Simulation summary

CaTi2O4-type Cr2FeO4, neutral Vac_Cr, 42-atom host supercell by HSE06 → calculated largest eigenvalue gap in the neighborhood of the Fermi level 0.806 eV, calculated energy gap between occupied and unoccupied states 0.686 eV, net magnetic moment of the simulation cell (spin only) 4 μB, maximum local spin moment 4.060 μB [measured: undoped Cr2FeO4 (Fddd): band gap 2.5 eV (single crystal, 10 K, optical conductivity onset from reflectivity)]
AlInN3Sc in C2/c, #15, neutral Vac_N (site 1 of 2), 36-atom host supercell by HSE06 → calculated largest eigenvalue gap in the neighborhood of the Fermi level 1.910 eV, calculated energy gap between occupied and unoccupied states 0.000 eV
AlInSb2 in P-4m2, #115 by r2SCAN → calculated largest eigenvalue gap in the neighborhood of the Fermi level 0.894 eV, calculated energy gap between occupied and unoccupied states 0.894 eV
In3Ga2P4As in I-4m2, Cd substituting for In (next to 2 As and 2 P), 1 in 9 by HSE06 → calculated largest eigenvalue gap in the neighborhood of the Fermi level 1.244 eV, calculated energy gap between occupied and unoccupied states 0.000 eV
K2Ca2SbBi in P4mm, As substituting for Bi, 1 in 4 by HSE06 → calculated largest eigenvalue gap in the neighborhood of the Fermi level 1.789 eV, calculated energy gap between occupied and unoccupied states 1.789 eV
CsRbAuP in P21/m, Ba substituting for Rb, 1 in 8 by LDA → calculated largest eigenvalue gap in the neighborhood of the Fermi level 0.623 eV, calculated energy gap between occupied and unoccupied states 0.000 eV
KSbP2O8 in R-3 by DD-RSH-CAM → calculated largest eigenvalue gap in the neighborhood of the Fermi level 8.078 eV, calculated energy gap between occupied and unoccupied states 8.078 eV
O8P2SnSr in P-3, #147, neutral H_i, 36-atom host supercell by r2SCANh → calculated largest eigenvalue gap in the neighborhood of the Fermi level 3.003 eV, calculated energy gap between occupied and unoccupied states 1.321 eV, net magnetic moment of the simulation cell (spin only) 1 μB, maximum local spin moment 0.447 μB [measured: undoped O8P2SnSr (phase not stated): optical gap 3.76 eV (UV absorption edge, UV-Vis absorption)]